{"compound": "HfSiO₄", "space_group": "F4̄3m, no. 216", "system": "[110] axis strained uniaxially by +1.2%", "experimental value": "unstrained HfSiO4 (I41/amd): volume 10.73 Å³/atom (diffraction)", "method": "GGA-PBEsol", "mean atomic volume [Å3/atom]": 23.1}
{"compound": "SnS", "space_group": "P2₁/m, no. 11", "system": "+2% biaxial strain parallel to (001), zero out-of-plane strain", "experimental value": "unstrained SnS (orthorhombic, Pnma): electron mass 0.45 m_e (density-of-states)", "method": "r2SCAN+rVV10", "effective mass of electrons [m₀]": 0.23}
{"compound": "WMo₂TiSe₈", "space_group": "P3m1, no. 156", "system": "[112̄0] axis strained uniaxially by +2.4%", "method": "r2SCAN+D3(BJ)", "avg. transverse strain ε_T [%]": -0.519}
{"compound": "ordered Y₃Sc₀.₅Ga₀.₅N₄", "space_group": "P2/m, no. 10", "system": "(001) biaxial strain, ε = +3%", "method": "r²SCAN", "lattice parameter a [Å]": 6.085, "b lattice parameter [Å]": 3.473, "c [Å]": 10.96, "density ρ [g/cm³]": 5.531, "mean nearest-neighbour distance [Å]": 2.390, "minimum distance from Sc to its nearest neighbors [Å]": 2.330}
{"compound": "ordered In₀.₆Al₀.₄P₀.₆As₀.₄", "space_group": "R3m, no. 160", "system": "-3.6% biaxial strain parallel to (0001), zero out-of-plane strain", "method": "PET-OMat-S+D3(BJ) (machine-learned potential)", "strain-induced change in total energy [meV atom⁻¹]": 34.63, "mean biaxial stress (tension positive) [GPa]": -6.775}
{"compound": "MgSiO₃ post-perovskite", "space_group": "Cmcm, no. 63", "system": "uniaxial [100] strain of +2.4%, laterally clamped", "method": "r2SCAN+D3(BJ)", "effective mass of electrons [m₀]": 0.39}
{"compound": "Au₃AsS₄", "space_group": "I4̄2m, no. 121", "method": "PET-OMAD-S (machine-learned potential)", "lowest ω_opt(Γ) (< 0 if imaginary) [1/cm]": -30.69}
{"compound": "Ti₄IrNi₃", "space_group": "R3̄m, no. 166", "system": "+1.6% biaxial strain parallel to (0001), zero out-of-plane strain", "method": "PET-OMat-S (machine-learned potential)", "strain-induced change in total energy [meV atom⁻¹]": 8.181, "mean biaxial stress (tension positive) [GPa]": 5.664}
{"compound": "Hf₃Rh₂PdAl₃", "space_group": "P6̄2m, no. 189", "method": "GGA-PBEsol", "mean atomic volume [Å3/atom]": 16.7}
{"compound": "ScGaAl2N4", "space_group": "Pm", "system": "Pm order with 62% unlike pairs", "method": "DD-r2SCANH", "calculated band gap E_g [eV]": 5.07}
{"compound": "SrSb₄O₆Br₂", "space_group": "I4/mmm, no. 139", "system": "(001) biaxial strain, ε = +1.5%", "method": "HSE06+D3", "out-of-plane strain normal to (001) [%]": -2.419}
{"compound": "YScSe₂O₆F₂", "space_group": "Pm, no. 6", "system": "(010) biaxial strain, ε = -0.8%", "method": "HSE", "calculated band gap E_g [eV]": 5.14}